## Al8As4NSb3 (R3m)
r²SCAN results
density: 3.930 g/cm3
average distance from each atom to its closest neighbor: 2.406 Å
lattice parameter a: 4.054 Å
c-axis lattice parameter: 79.69 Å
average distance from the Al site to its first coordination shell: 2.485 Å

## YLuTi2O6 (P-3m1)
r²SCAN results
density: 6.032 g/cm3
average distance from each atom to its closest neighbor: 2.042 Å
lattice parameter a: 3.467 Å
c-axis lattice parameter: 12.05 Å
average distance from the Ti site to its 5 nearest neighbors: 1.996 Å

## orthorhombic N2SnZn (Pna21)
r²SCAN results
density: 6.517 g/cm3
average distance from each atom to its closest neighbor: 2.051 Å
lattice parameter a: 5.855 Å
length of lattice vector b: 6.738 Å
c-axis lattice parameter: 5.480 Å
average distance from the Sn site to its 4 nearest neighbors: 2.070 Å
measured: N2SnZn (Pna21): a = 5.954 Å (film, synchrotron XRD, on the paper's own axes)

## ErNiO2 (R-3m)
GGA-PBEsol results
remark: not the ground state
density: 7.351 g/cm3
average distance from each atom to its closest neighbor: 1.893 Å
lattice parameter a: 3.475 Å
c-axis lattice parameter: 16.72 Å
average distance from the Er site to its 6 nearest neighbors: 2.246 Å

## AlNiTa6 (Pm-3)
r²SCAN results
density: 14.48 g/cm3
average distance from each atom to its closest neighbor: 2.617 Å
lattice parameter a: 5.121 Å
average distance from the Ta site to its 14 nearest neighbors: 2.976 Å

## SrSi6 (P4/mmm)
r²SCAN results
density: 3.116 g/cm3
average distance from each atom to its closest neighbor: 2.556 Å
lattice parameter a: 3.930 Å
c-axis lattice parameter: 8.836 Å
average distance from the Si site to its first coordination shell: 2.514 Å

## Mg6O5Se (C2/m)
HSE06 results
density: 3.782 g/cm3
average distance from each atom to its closest neighbor: 2.059 Å
lattice parameter a: 5.481 Å
length of lattice vector b: 9.545 Å
c-axis lattice parameter: 5.427 Å
lattice angle β of the conventional cell: 109.5 deg

## F7GaRbSc (Imma)
r²SCAN results
density: 4.123 g/cm3
average distance from each atom to its closest neighbor: 2.060 Å
lattice parameter a: 6.368 Å
length of lattice vector b: 7.906 Å
c-axis lattice parameter: 10.66 Å

## C2N3V3W2 (R3m)
r²SCAN results
density: 10.31 g/cm3
average distance from each atom to its closest neighbor: 2.081 Å
lattice parameter a: 2.941 Å
c-axis lattice parameter: 37.84 Å
average distance from the W site to its 6 nearest neighbors: 2.185 Å

## Pb (Im-3m), +0.5% uniaxial strain along [001]
r²SCAN results
density: 11.11 g/cm3
average distance from each atom to its closest neighbor: 3.426 Å
minimum first-shell coordination distance d_min of Pb: 3.426 Å
first-shell Pb bond distance (max.): 3.426 Å
average strain perpendicular to the loading direction: -0.328 %
measured: unstrained Pb (fc cubic, Fm-3m): density 11.3 g/cm³ (293 K)

## Ge3Sn4 (R3c)
r²SCAN results
density: 6.397 g/cm3
average distance from each atom to its closest neighbor: 2.727 Å
lattice parameter a: 13.74 Å
c-axis lattice parameter: 6.600 Å
closest interatomic contact involving tin: 2.668 Å

## Fe5In2Si (Fmmm)
GGA-PBEsol results
remark: not the ground state
density: 8.936 g/cm3
average distance from each atom to its closest neighbor: 2.457 Å
lattice parameter a: 5.661 Å
length of lattice vector b: 5.665 Å
c-axis lattice parameter: 12.44 Å
average distance from the In site to its 14 nearest neighbors: 2.803 Å

## AlW7 (P4/mmm)
r²SCAN results
density: 17.27 g/cm3
average distance from each atom to its closest neighbor: 2.730 Å
lattice parameter a: 4.448 Å
c-axis lattice parameter: 6.386 Å
average distance from the Al site to its 8 nearest neighbors: 2.753 Å

## C2InPbSc4 (P-6m2)
r²SCAN results
density: 5.851 g/cm3
average distance from each atom to its closest neighbor: 2.523 Å
lattice parameter a: 3.379 Å
c-axis lattice parameter: 15.09 Å
average distance from the In site to its 12 nearest neighbors: 3.296 Å

## rock-salt ScN (Fm-3m), -0.75% biaxial strain in the (110) plane
HSE06 results
density: 4.382 g/cm3
average distance from each atom to its closest neighbor: 2.228 Å
minimum first-shell coordination distance d_min of N: 2.228 Å
first-shell N bond distance (max.): 2.240 Å
ε⊥ (normal to the (110) plane): 0.331 %
measured: unstrained ScN (Fm-3m): density 4.2 g/cm³

## Mo2Nb3Ti2 (R-3m)
r²SCAN results
density: 7.961 g/cm3
average distance from each atom to its closest neighbor: 2.656 Å
lattice parameter a: 4.607 Å
c-axis lattice parameter: 19.28 Å
average distance from the Ti site to its 14 nearest neighbors: 2.986 Å